- TiWO5 [Amm2]: DFT (PBE) V/N 13 Å3/atom
- Ba2SnRuO6 [Fm-3m]: SevenNet-l3i5 (machine-learned potential) V/N 14 Å3/atom
- AlCrBr6, free-standing 2D crystal, lattice parameters set to CrFeBr6 values: hybrid DFT (HSE06) maximum atom-resolved spin moment 3.071 Bohr magnetons
- CoFe4 [R-3m]: DFT (PBE) net spin moment 2.4 Bohr magnetons per atom
- NbHfSe4 [P2/m], P = 1 GPa: PBE+D3(BJ) mean density of states in a window of roughly ±0.2 eV centred on EF 0.421 states/eV per atom
- Al4TeSe2S [P3m1], lattice parameters set to Ga4TeSe2S values: PBE+D3 effective mass of electrons 0.42 m0
- Al16Ni3Gd4 [P4/mmm]: PBE+U cell length a 6.084 Å, c 11.14 Å
- VMgPI [P4/mmm]: DFT (PBEsol) (remark: doubtful) mean density of states in a window of roughly ±0.4 eV centred on EF 0.662 states/eV per atom
- GeSb2SeTe3, sheet: DFT (PBE) theoretical bandgap 0.6 eV
- spinel cobalt ferrite: DFT (r2SCAN) net spin moment 1.9 Bohr magnetons per atom [expt.: saturation moment per atom = 0.529 μB (spinel)]
- SbVC2, free-standing 2D crystal, in-plane εxx = εyy = -1.2%: DFT (PBE) (remark: doubtful) valence band maximum below the vacuum level 5.9 eV
- Ga2GeSiO7 [Cm]: MACE-MPA-0 (machine-learned potential) (remark: without LO-TO splitting) maximum zone-center phonon frequency (no LO-TO splitting) 1001 cm⁻¹
- RbCsFCl [P4mm], ε = +1.5% along [110], all other strain components zero: DFT (PBE) (remark: without LO-TO splitting) maximum zone-center phonon frequency (no LO-TO splitting) 172 cm⁻¹
- barium tritelluride (BaTe3) [P-42_1m]: PBEsol+SOC theoretical min. direct gap 0.747 eV
- GeWO5 [I4mm], P = 3 GPa: DFT (PBEsol) cell length a 5.036 Å, c 8.681 Å, crystal density 5.075 g/cc, avg. NN distance rNN 1.792 Å, smallest first-neighbour distance of germanium 1.795 Å, distance from Ge to its farthest first-shell neighbor 1.800 Å
- Y2La4O9 [R3], -1% isotropic strain within the (0001) plane: B3LYP+D3(BJ)-ATM theoretical bandgap 6.0 eV
- MoPtSe4, free-standing 2D crystal: LDA+SOC vacuum work function 5.0 eV
- B1 lithium chloride, +4.5% isotropic strain within the (110) plane: DFT (r2SCAN) min. optical phonon freq. at Γ (imag. as negative) 83.86 cm⁻¹, direction-averaged optical dielectric constant 2.745, polarization-averaged long-wavelength refractive index 1.657 [expt.: unstrained LiCl (Fm-3m): electronic permittivity = 2.78; unstrained LiCl (NaCl type, Fm-3m): refractive index = 1.662 (at 589 nm, 291 K)]
- wurtzite indium antimonide [P6_3mc]: DFT (PBE) compression modulus 36 GPa [expt.: InSb (zincblende, F-43m): bulk modulus = 47 GPa]
- MnCoAgSn [F-43m]: DFT (PBEsol) (remark: doubtful: it includes the strain energy of another functional's geometry) E_f 0.2 eV/atom
- orthorhombic sodium tantalate [Pnma], uniaxially strained by +2% along [001]: DFT (PBE) V/N 12 Å3/atom [expt.: unstrained NaTaO3 (Pnma): volume = 12.54 Å³/atom (diffraction)]
- PbSnSi2O8 [Pm]: vdW-DF-cx hole conductivity effective mass (directional harmonic mean) 3.357 m0
- Cd2SSe [R-3m]: PBE+SOC (remark: doubtful) mean density of states in a window of roughly ±0.2 eV centred on EF 0.112 states/eV per atom
- TlSbVO4 [P4_322]: PBE+U V/N 16 Å3/atom